Formula; Space group; Functional; Remark; Result; lab value
B5P2As2Sb; No. 160; MACE-MPA-0 (machine-learned potential); without LO-TO splitting; highest phonon wavenumber at q = 0 (without LO–TO splitting) 596 1/cm; -
AlB2-type MgB2; P6/mmm; DFT-PBEsol; -; "DOS near EF (about ±0.4 eV) 0.228 states/eV per atom; isotropically averaged Drude plasma energy 7.112 eV; basal-plane Drude plasma energy ħω_p 7.242 eV; c-axis Drude plasma frequency 6.845 eV; product of resistivity and electron mean free path, averaged over directions 8.988 10⁻¹⁶ Ω m²; product of resistivity and electron mean free path in the ab plane 8.389 10⁻¹⁶ Ω m²"; plasma energy = 6.3 eV (in the basal plane, 295 K, ellipsometry and reflectivity), plasma energy = 6.3 eV (roughly, along c, from the spectral weight below 1.7 eV, at room temperature, by ellipsometry and reflectivity, on a single crystal)